{"formula": "monoclinic C2Te2F6", "sg": "P21/c", "case": "hydrogen in an interstitial position (H_i)", "xc": "r2SCAN+rVV10, against HSE06's band edges", "min(ET − EV, EC − ET) for the deepest defect level [eV]": 1.24, "donor ionization energy [eV]": 3.24, "acceptor ionization energy ΔEA from the valence band edge [eV]": 2.19, "formation energy of interstitial H⁺ with the Fermi level at the valence band maximum [eV]": 0.29}
{"formula": "MgTeO4", "sg": "Cmcm", "xc": "a fit to the RPA's screening (on r2SCAN's bands)", "range-separation parameter μ [Å⁻¹]": 1.36}
{"formula": "monoclinic ZrCu", "sg": "Cm", "xc": "r2SCAN", "remark": "the magnetic order is undecided", "total magnetic moment per atom [μB/atom]": 0.04}
{"formula": "triclinic AuGe15Te8Se8", "sg": "P1", "xc": "r2SCAN", "atomic volume [A^3/atom]": 26.3}
{"formula": "double perovskite Ba2MnMoO6", "sg": "Fm-3m", "xc": "r2SCAN (on a learned potential's structures, which DFT didn't relax again where its forces were small, with any size correction from that potential's own relaxations)", "activation energy for oxygen migration by the vacancy mechanism along the most favourable path [eV]": 1.18}
{"formula": "orthorhombic LiAuS", "sg": "Fddd", "xc": "r2SCAN+rVV10", "minimum anti-site pair energy [eV]": 0.91}
{"formula": "Y15CoSe16S16", "sg": "P1", "xc": "r2SCAN", "total magnetic moment per atom [μB/atom]": 0.00}
{"formula": "InAl2N3", "sg": "Cmc21", "case": "(100) surface", "xc": "LDA", "surface formation energy [J/m^2]": 2.13}
{"formula": "AgSc16Mo7O48", "sg": "Fmmm", "xc": "r2SCAN", "G [GPa]": 86, "E-modulus [GPa]": 224}
{"formula": "orthorhombic Ba6AgIn3", "sg": "Amm2", "xc": "r2SCAN+rVV10", "remark": "the magnetic order is undecided", "total magnetic moment per atom [μB/atom]": 0.05}
{"formula": "cubic BiCd24Be7Se32", "sg": "P-43m", "xc": "PBEsol", "crystallographic density Dx [g/cc]": 5.59, "ΔE vs. competing phases [meV/atom]": 59, "Fermi-level density of states [per eV per atom]": 0.10}
{"formula": "orthorhombic Ca2SnO4 (calcium orthostannate)", "sg": "Pbca", "xc": "r2SCAN", "bulk modulus K [GPa]": 132, "experiment": "Ca2SnO4 (orthorhombic Pb2PtO4-type, Pbam): bulk modulus = 125 GPa (300 K, high-pressure synchrotron powder XRD)"}
{"formula": "pyrochlore Cd2Ru2O7 (211) surface", "xc": "r2SCAN", "surface formation energy [J/m^2]": 1.42}
{"formula": "L11 PdPt", "sg": "R-3m", "xc": "r2SCAN", "remark": "the magnetic order is undecided", "maximum atomic magnetic moment μ_max [Bohr magnetons]": 0.40, "net magnetization [T]": 0.28, "abs((N_↑ − N_↓)/(N_↑ + N_↓)) at EF [%]": 29, "energy of the lowest non-ferromagnetic order relative to the ferromagnetic state [meV per magnetic atom]": 3}
{"formula": "HoGaO3", "sg": "Pnma", "xc": "r2SCAN+U (on a learned potential's structures, which DFT didn't relax again where its forces were small, with any size correction from that potential's own relaxations)", "oxygen vacancy migration energy for three-dimensional diffusion [eV]": 0.81}
{"formula": "monoclinic HgMnCl4", "sg": "P2/m", "xc": "HSE06", "computed min. direct gap [eV]": 3.08, "computed fundamental gap including spin–orbit effects [eV]": 3.09}
{"formula": "hexagonal Ti2Ni3Zn (11-20) surface", "sg": "P63/mmc", "xc": "r2SCAN", "surface formation energy [J/m^2]": 2.14}
{"formula": "trigonal Mg2Mn2Ta2O9", "sg": "P-3c1", "xc": "r2SCAN", "crystallographic density Dx [g/cc]": 6.58, "ΔE vs. competing phases [meV/atom]": 12, "energy of cohesion [eV/atom]": 6.22}
{"formula": "monoclinic CuHgInTe3", "sg": "Cm", "xc": "the study of doping limits (r2SCAN+rVV10, against HSE06's band edges)", "n-type Fermi-level pinning position below the conduction band edge [eV]": 0.135, "p-type Fermi-level pinning energy above the valence-band maximum [eV]": -0.05}
{"formula": "AlSbI6", "sg": "P21/m", "case": "(101) surface", "xc": "r2SCAN+rVV10", "remark": "perhaps lowered by a distortion", "surface formation energy [J/m^2]": 0.07}
{"formula": "tetragonal Cu8Ag (301) surface", "sg": "I4/mmm", "xc": "r2SCAN", "surface formation energy [J/m^2]": 1.43}
{"formula": "triclinic MgMo3S4", "sg": "P-1", "xc": "r2SCAN", "high-frequency dielectric constant ε∞ (r2SCAN)": 11.70}
{"formula": "tetragonal KNaLaNbO5", "sg": "P4/nmm", "xc": "r2SCAN", "total magnetic moment per atom [μB/atom]": 0.00}
{"formula": "tetragonal CaAu4Cd2", "sg": "I4/mmm", "xc": "r2SCAN", "crystallographic density Dx [g/cc]": 12.30, "ΔE vs. competing phases [meV/atom]": -21, "energy of cohesion [eV/atom]": 3.04, "Fermi-level density of states [per eV per atom]": 0.27}